Calculated properties

δ-Ni₂Al₃, Ru on the Ni site (Ru_Ni), sublattice concentration 1/12 | AM05 | N(E) within ~0.4 eV of E_F 0.332 states/eV per atom
Cd₄O₂SeS (#82) | AM05 (remark: doubtful: it includes the strain energy of another functional's geometry) | mixing energy relative to Cd₂OS and Cd₂OSe in the I-42d structure 2.664 meV per atom
ZrCo3B2 (R-3m), Y substituting for Zr (site 1 of 2), 1 in 6 | r2SCAN+rVV10+SOC | substitutional energy 0.8 eV
RuNaRb₂F₆ (#225) | BEEF-vdW (remark: doubtful: it includes the strain energy of another functional's geometry) | formation energy per atom -2.5 eV per atom
CsAg3Se2 (C2/m), (100) surface, 7.6 Å film | sX-LDA | calculated E_gap 1.1 eV
Pd₂₅Ge₉ (#147), Sn on the Ge site (Sn_Ge) (8-fold site), sublattice concentration 1/9 | r2SCAN+SOC | N(E) within ~0.4 eV of E_F 0.412 states/eV per atom
PtZnSr₃O₆ (#167), Cu on the Zn site (Cu_Zn), sublattice concentration 1/4 | r²SCAN | M_tot per cell 1 μB | maximum site-projected spin moment 0.630 μB
Zn₅Pd (#38), (010) surface plane, thickness t = 5.6 Å | HSE (remark: doubtful: it includes the strain energy of another functional's geometry) | surface formation energy 0.9 J/m²
Sn₂Si₄C₃Ge₃ (#1), neutral Sn-on-Ge antisite defect (Sn_Ge) (next to 3 Si and 1 Sn), simulation box of 24 atoms | HSE | N(E) within ~0.4 eV of E_F 0.165 states/eV per atom
Pt₂TiHfSe₈ (#5) | r2SCAN+D3(BJ) | calculated largest eigenvalue gap in the neighborhood of the Fermi level 0.702 eV | calculated HOMO-LUMO energy gap ΔE_HL 0.702 eV
TiCoNiZn (F-43m), (110) surface, 10.2 Å film | r²SCAN | E_vac − E_F 4.5 eV
Au₂Nb₃Zr₃ (#155) | r²SCAN | formation energy per atom -0.3 eV per atom
Al2NP (P3m1), O substituting for P (site 2 of 2), 1 in 8 | r²SCAN | substitutional energy -3.5 eV
Pb2SSe (I41/amd), (001) surface, 9.0 Å film | HSE | average distance from each atom to its closest neighbor 2.895 Å | separation of the film's two opposite outermost atomic planes 6.141 Å | minimum interatomic distance 2.808 Å
VSrNaF₆ (#149), neutral Sr self-interstitial (Srᵢ), simulation box of 27 atoms | PBE0 (remark: doubtful: the k-mesh, or the interpolation on it, may be too coarse) | calculated HOMO-LUMO energy gap ΔE_HL 0.519 eV
ilmenite-type SnZnO₃ | HSEsol | calculated E_gap 3.2 eV [measured: band gap 3.7 eV (powder, optical absorption)]
SnGaMg₅ (#123), Si on the Ga site (Si_Ga), sublattice concentration 1/8 | TPSS (remark: doubtful: it includes the strain energy of another functional's geometry) | substitutional energy 0.2 eV
BiMgRb (#129) | SevenNet-0 (machine-learned potential) | compression modulus 19 GPa
IrLaGe₂ (#63), (001) surface plane, thickness t = 6.6 Å | r²SCAN | E_vac − E_F 4.0 eV
Ta3TeI7 (P63mc), sheet, 1 layer | optB88-vdW (remark: doubtful) | electron effective mass 1.88 m_0
NiZrGe (#62), (100) surface plane, thickness t = 13.0 Å | r²SCAN | surface formation energy 2.3 J/m²
InPt₈Ca₃ (#8), Sc on the Ca site (Sc_Ca) (next to 4 Ca and 12 Pt), sublattice concentration 1/9 | r²SCAN | N(E) within ~0.4 eV of E_F 0.465 states/eV per atom
Y6Al2O (Fm-3m), (111) surface, 10.9 Å film | HSE | E_vac − E_F 3.6 eV
CaVO2 (C2/m), Ti substituting for V, 1 in 8 | r²SCAN | maximum site-projected spin moment 2.291 μB
IrRb₄O₄ (#12), neutral Rb monovacancy (V_Rb) (4-fold site), 36-site supercell, all Δμ = 0 relative to the elemental phases | GGA-PBEsol (remark: doubtful) | defect formation energy 1.3 eV
Rb2SbF5 (Cmcm), Pb substituting for Sb, 1 in 4 | GGA-PBEsol | M_tot per cell 1 μB | maximum site-projected spin moment 0.156 μB
Ga₄In₂Te₃S₃, nanosheet | HSEsol (remark: doubtful) | E_vac − E_CBM 4.0 eV
MoMnCo2 (P4/mmm), neutral Mo vacancy, 32-atom cell | r²SCAN (remark: doubtful) | N(E) within ~0.4 eV of E_F 0.837 states/eV per atom | degree of spin polarisation around E_F -14.03 % | M_tot per cell 19.76 μB | maximum site-projected spin moment 3.369 μB
CuPtIr₄ (#38) | r²SCAN | calculated E_gap 0.0 eV
VBiO₄ (#5), (100) surface plane, thickness t = 9.5 Å | HSE | calculated E_gap 3.9 eV
Li₃As (#194), (0001) surface plane, thickness t = 7.8 Å | rev-vdW-DF2 (remark: doubtful: it includes the strain energy of another functional's geometry) | surface formation energy 0.5 J/m²
Ga₃In₅TeSe₇ (#156) | DFT-LDA | calculated HOMO-LUMO energy gap ΔE_HL 0.000 eV